monoclinic ZnMgSe4(100) slab (P21/c) | r²SCAN | surface energy σ 0.33 J m-2
Yb2CrO6 (C2/c) | GGA-PBEsol | f-electron excitation energy to the unoccupied bands in the Hubbard-I approximation 7.1 eV
CdBe3Se4 (P21), (401) surface | r2SCAN+rVV10 | surface energy σ 0.56 J m-2
cubic SnCsCl3 | r²SCAN | modulus of rigidity 11 GPa | Young's modulus 29 GPa
Ru7IrB16 (Pmm2), (110) surface | r²SCAN | surface energy σ 2.32 J m-2
Ag3NbS4 (P-43n) | HSE | computed E_gap 1.12 eV
orthorhombic Al2BaO4 (P212121) | r²SCAN | magnetic moment per atom 0.00 μB per atom
hexagonal Sr2LiSbTe(11-28) slab (P63/mmc) | r2SCAN+rVV10 | surface energy σ 0.71 J m-2
α-Co2Si, interstitial hydrogen atom | r²SCAN | E_bind (single H interstitial) -0.58 eV | volume change on inserting one H atom 2.3 Å³ | M_tot(host cell + one H atom) − M_tot(host cell) -0.36 μB | net magnetic moment reduction caused by one added H atom 0.36 μB
Ga2Al4O9 (P-3c1) | HSE | V/N 8.8 Å³/atom
HfTaMoBi (I4/mmm) | GGA-PBEsol | formation enthalpy -0.14 eV atom⁻¹
Tl15Sr16AuBr32Cl16 (P1) | r2SCAN+rVV10 | V/N 33.0 Å³/atom
ThPtGe (F-43m) | r²SCAN | modulus of rigidity 25 GPa | Young's modulus 69 GPa
Zr6Ni15Si7 (R3m), no spin | r²SCAN | mass density 7.34 g/cm^3 | cohesive energy per atom 5.64 eV atom⁻¹ | electronic density of states at the Fermi level N(EF) 0.515 per eV per atom
KZr2N2Se2 (R-3m) | r²SCAN | mass density 5.08 g/cm^3 | energy relative to the most stable decomposition products 129 meV/atom | cohesive energy per atom 5.39 eV atom⁻¹ | electronic density of states at the Fermi level N(EF) 0.33 per eV per atom
orthorhombic VRb3Se3S (Pnma) | r2SCAN+rVV10 | formation enthalpy -1.31 eV atom⁻¹
monoclinic Sn2Rb4Te7 (C2) | r2SCAN+rVV10 | bulk elastic modulus 13 GPa
trigonal In2ZnAs2Te(11-20) slab (P3m1) | r2SCAN+rVV10 | ionisation energy 5.19 eV
Sr16Ca7AlNbW7O48 (P1) | r2SCANh | magnetic moment per atom 0.00 μB per atom
rhombohedral WMg2Sr4TeO12 (R-3) | HSE | computed E_gap 4.69 eV
ScZr7Al6 (P-6m2), (10-12) surface | r²SCAN | surface energy σ 1.95 J m-2
rhombohedral MnCuS2 (R3m) | the study of a magnetic slab (r2SCAN) | bulk-to-surface increase in magnetic moment Δμ of the most strongly magnetic species -0.13 μB
monoclinic Na2SrGeSb2P6O24 (C2/c) | r²SCAN | formation enthalpy -2.27 eV atom⁻¹
monoclinic Al2Se3 (Cc) | r2SCAN+rVV10 | formation enthalpy -0.99 eV atom⁻¹ [experiment: formation enthalpy -566.8 kJ/mol, or -1.175 eV/atom (powder, 298 K, tabulated standard enthalpy of formation)]